Calculated properties

Formula & Space group & Case & Functional & Remark & Result & lab value \\
\hline
tetragonal Pb$_{3}$MgSe$_{4}$ & P4/mmm & - & GFN1-xTB (tight binding) & - & bulk modulus 82 GPa & - \\
Zn2GeSiN4 & I-4 & - & DFT (r2SCAN) & - & lattice constant a 4.500 Å; lattice constant c 8.520 Å; density 5.534 g/cm³; mean distance to the nearest neighbour 1.836 Å; shortest distance from Zn to its first shell of neighbours 2.034 Å; longest distance from Zn to its first shell of neighbours 2.044 Å & - \\
trigonal Sc$_{3}$Zn$_{2}$Ga & P-3m1 & - & r2SCAN+rVV10 & - & density of states within about 0.2 eV of the Fermi level 0.673 states/eV per atom & - \\
tetragonal Rb$_{2}$PBr$_{5}$ & I4mm & - & HISS & - & theoretical band gap 3.54 eV & - \\
tetragonal ZrTi$_{2}$GeO$_{8}$ & I-4 & - & hybrid DFT (HSE06) & without LO-TO splitting & highest zone-center phonon frequency 803 cm⁻¹ & - \\
orthorhombic AuGa & Pnma & - & DFT (r2SCAN) & - & volume 17.7 Å³ per atom & volume = 17.14 Å³/atom (diffraction) \\
Cd4Zn2Se3STe2 & C2 & - & hybrid DFT (HSE06) & - & lowest optical phonon at the zone centre (negative if imaginary) 41.87 cm⁻¹ & - \\
GaAl2B2As5 & R3m & - & PET-MAD-S 1.6 (machine-learned potential) & - & volume 19.1 Å³ per atom & - \\
rhombohedral ordered Ge$_{0.1}$Sn$_{0.9}$ & R3m & biaxial ε$_{∥}$ = +3%, (0001) plane & GFN1-xTB (tight binding) & without LO-TO splitting & highest zone-center phonon frequency 225 cm⁻¹ & - \\
tetragonal YZnSbO & P4/nmm & - & MACE-MPA-0 (machine-learned potential) & - & shear modulus (Hill average) 22.03 GPa; Young's modulus (Hill average) 60.36 GPa; elastic constant C11 123.5 GPa; elastic constant C12 64.11 GPa; elastic constant C13 56.40 GPa; elastic constant C33 101.6 GPa & - \\
rhombohedral ordered Mg$_{0.2}$Cd$_{0.8}$S$_{0.4}$Te$_{0.6}$ & R3m & - & hybrid DFT (HSE06) & - & theoretical smallest direct gap 0.967 eV & - \\
monoclinic Ba$_{4}$SbI$_{2}$Cl$_{3}$ & Cm & - & DFT (r2SCAN) & - & hole mass (harmonic mean over directions) 0.731 m_e; highest zone-centre vibration of the computed cell 151.2 cm⁻¹ & - \\